Task: estimate the PBEsol result for antifluorite Rb₂Se (-1.5% biaxial strain in the (001) plane).
Answer: atomic volume 40.9 Å³/atom
Experiment gives unstrained Rb2Se (Fm-3m) a volume of 42.97 Å³/atom (diffraction).

Task: estimate the PET-OMAD-S (machine-learned potential) result for cubic diamond (C).
Answer: atomic volume 5.6 Å³/atom
Experiment gives it a volume of 5.67 Å³/atom (323 K, diffraction).

Q: What does r2SCAN give for Au₂Ba [P6/mmm, no. 191] (+1% biaxial strain in the (10-10) plane)?
A: The atomic volume is 28.7 Å³/atom.
Experimentally, unstrained Au2Ba (P6/mmm) has a volume of 27.44 Å³/atom (diffraction).

Task: estimate the MACE-MPA-0 (machine-learned potential) result for MoRu [R3̄m, no. 166].
Answer: atomic volume 14.9 Å³/atom

Q: What does LDA give for CaCd₂P₂ [P3̄m1, no. 164] (-1.2% biaxial strain in the (0001) plane)?
A: The atomic volume is 20.6 Å³/atom.
When unstrained CaCd2P2 (P-3m1) is measured, the volume is 22.28 Å³/atom (diffraction).

Task: estimate the r2SCAN result for Br₄K₂Pd [P4/mmm, no. 123] (+1% uniaxial strain along [001]).
Answer: atomic volume 34.2 Å³/atom
Experimentally, unstrained Br4K2Pd (P4/mmm) has a volume of 33.79 Å³/atom (diffraction).

Q: What does PET-OMAD-S (machine-learned potential) give for fluorite-type O₂Sn [Fm3̄m, no. 225]?
A: The atomic volume is 11.0 Å³/atom.
In experiments on O2Sn (P42/mnm), the volume is 11.92 Å³/atom (diffraction).

Q: What does PET-MAD-S 1.6 (machine-learned potential) give for Ruddlesden-Popper Ba₂O₄Sn (at 1.5 GPa)?
A: The atomic volume is 16.2 Å³/atom.
As measured, Ba2O4Sn (I4/mmm) at ambient pressure has a volume of 16.17 Å³/atom (diffraction).

Task: estimate the LAK result for antifluorite Mg₂Sn [Fm3̄m, no. 225] (at 0.5 GPa).
Answer: atomic volume 26.3 Å³/atom
As measured, Mg2Sn (Fm-3m) at ambient pressure has a volume of 25.80 Å³/atom (diffraction).

Q: What does MEAM (force field) give for omega-phase Ti (at 12 GPa)?
A: The atomic volume is 16.2 Å³/atom.
Experimentally, Ti (P63/mmc) at ambient pressure has a volume of 17.64 Å³/atom (diffraction).

Q: What does PET-OMat-S (machine-learned potential) give for AlB2-type B₂V?
A: The atomic volume is 7.9 Å³/atom.
In experiments on B2V (P6/mmm), the volume is 7.93 Å³/atom (295 K, diffraction).

Task: estimate the MACE-MPA-0 (machine-learned potential) result for InN₂Zr [P4/nmm, no. 129] (2 + 2 superlattice).
Answer: atomic volume 12.9 Å³/atom

Task: estimate the r2SCAN result for NiGa2 [P-3m1].
Answer: atomic volume 13.9 Å³/atom

Task: estimate the PW91 result for cubic perovskite Br₃CaCs [Pm3̄m, no. 221].
Answer: atomic volume 38.3 Å³/atom

Q: What does PET-MAD-S 1.6 (machine-learned potential) give for ZrHf2C3 [P-3m1]?
A: The atomic volume is 12.7 Å³/atom.

Task: estimate the PBE result for rocksalt CdO (at 2 GPa).
Answer: atomic volume 13.3 Å³/atom
When CdO (Fm-3m) at ambient pressure is measured, the volume is 12.95 Å³/atom (diffraction).

Q: What does PBEsol give for AuMo₃ [Fm3̄m, no. 225]?
A: The atomic volume is 15.8 Å³/atom.

Q: What does PBEsol give for L1₁-ordered CuPt (+1.5% uniaxial strain along [0001])?
A: The atomic volume is 13.5 Å³/atom.

Task: estimate the r2SCAN result for tetragonal Pt₂Si.
Answer: atomic volume 15.4 Å³/atom
In experiments on it, the volume is 15.49 Å³/atom (diffraction).

Task: estimate the PBEsol result for SnSi3 [P-4m2] (-1.6% uniaxial strain along [100]).
Answer: atomic volume 23.0 Å³/atom

Q: What does LDA give for rock-salt BaS [Fm-3m]?
A: The atomic volume is 30.9 Å³/atom.
Experimentally, it has a volume of 32.58 Å³/atom (diffraction).

Q: What does PET-OMAD-S (machine-learned potential) give for antiperovskite Sr3NSb [Pm-3m]?
A: The atomic volume is 27.0 Å³/atom.

Task: estimate the PET-OMAD-S (machine-learned potential) result for GePtZr [F4̄3m, no. 216].
Answer: atomic volume 19.2 Å³/atom
In experiments on GePtZr (Pnma), the volume is 16.91 Å³/atom (295 K, diffraction).

Task: estimate the PBE result for θ-NTa [P6̄m2, no. 187].
Answer: atomic volume 10.9 Å³/atom
In experiments on it, the volume is 10.78 Å³/atom (diffraction).

Q: What does PBEsol give for LuInO3 [R-3c]?
A: The atomic volume is 13.8 Å³/atom.

Task: estimate the AM05+SOC result for fcc Pt (+4.5% uniaxial strain along [110]).
Answer: atomic volume 15.1 Å³/atom
When unstrained Pt (Fm-3m) is measured, the volume is 15.08 Å³/atom (diffraction).

Q: What does LDA give for Be₂CaP₂ [P3̄m1, no. 164]?
A: The atomic volume is 15.3 Å³/atom.

Task: estimate the r2SCAN result for hexagonal MoP.
Answer: atomic volume 14.4 Å³/atom
As measured, it has a volume of 14.35 Å³/atom (diffraction).

Task: estimate the PBEsol result for AlInN₂ [P3m1, no. 156].
Answer: atomic volume 12.9 Å³/atom

Task: estimate the rev-vdW-DF2 result for BN [Fmm2].
Answer: atomic volume 9.0 Å³/atom
Measurements on BN (F-43m) find a volume of 5.91 Å³/atom (diffraction).

Q: What does PBEsol give for OsO2 [P42/mnm] (-4.5% biaxial strain in the (110) plane)?
A: The atomic volume is 9.8 Å³/atom.
In experiments on unstrained OsO2 (P42/mnm), the volume is 10.75 Å³/atom (diffraction).

Q: What does PBEsol give for Zn2SeTe [R3m]?
A: The atomic volume is 25.2 Å³/atom.